DFT results

At the r2SCAN meta-GGA level, GaPtO4 (space group I4_1md) (at 300 K) shows a lattice thermal conductivity (a) of 21 W/(m K), a lattice thermal conductivity (b) of 21 W/(m K) and a lattice thermal conductivity (c) of 26 W/(m K).
At the r²SCAN+SOC level, mobile electrons in PON (phosphorus oxynitride) (space group I2_12_12_1) shows a Seebeck coefficient at 300 K (doping 1e+18 per cm³) of -478 μV/K, a Seebeck coefficient at 300 K (doping 1e+19 per cm³) of -286 μV/K, a Seebeck coefficient at 300 K (doping 1e+20 per cm³) of -143 μV/K and a Seebeck coefficient at 300 K (doping 1e+21 per cm³) of -57 μV/K.
According to r²SCAN+rVV10, Ba2SiP2 (space group P2_1/c) has a nearest neighbours (Si–P) of 2.20 Å and a nearest neighbours (Ba–P) of 3.21 Å.
Experiment gives Li3Sb (Fm-3m) a thermal conductivity of 2 W/(m K) (polycrystal, 98% dense, 300 K, less the electrons' part, laser flash with Dulong-Petit heat capacity). According to r2SCAN meta-GGA, alpha-lithium antimonide (at 300 K) has a lattice thermal conductivity of 2.9 W/(m K), an isotopically pure lattice thermal conductivity of 2.9 W/(m K), a lattice thermal conductivity in 100 nm grains of 2.2 W/(m K), a lattice thermal diffusivity of 1.5 mm²/s, an isochoric heat capacity of 1.85 MJ/(m³ K) and a heat capacity weighted anharmonic linewidth percent of frequency of 6.7.
At the HSE06+SOC level, hole-type charge carriers in Cd4OF6 (space group P4_2/nmc) (remark: The holes are so heavy that they may hop rather than move in bands, which the calculation assumes) shows a Seebeck coefficient at 300 K (doping 1e+18 per cm³) of 790 μV/K, a Seebeck coefficient at 300 K (doping 1e+19 per cm³) of 591 μV/K, a Seebeck coefficient at 300 K (doping 1e+20 per cm³) of 393 μV/K and a Seebeck coefficient at 300 K (doping 1e+21 per cm³) of 196 μV/K.
According to r2SCAN meta-GGA, SnScCuS4 (space group Imma) (at 300 K) has a lattice thermal conductivity of 4.6 W/(m K), an isotopically pure lattice thermal conductivity of 4.7 W/(m K), a lattice thermal conductivity in 100 nm grains of 2.4 W/(m K), a lattice thermal diffusivity of 2.5 mm²/s, an isochoric heat capacity of 1.85 MJ/(m³ K) and a heat capacity weighted anharmonic linewidth percent of frequency of 2.9.
At the r2SCAN meta-GGA level, perovskite RhNdO3 shows an electronic permittivity of 9.13, an ionic permittivity of 8.70, a refractive index of 3.02, a birefringence of 0.167, a reflectance below the gap of 0.253 and an electronic polarisability of 10.6 Å³ per formula unit.
According to r²SCAN+rVV10, Ba2AuAs (space group Fm-3m) has an energy above hull of 16 meV/atom, a cohesive energy of 3.97 eV/atom, a density of 7.31 g/cm³ and a formation energy with spin-orbit coupling of -1.114 eV/atom.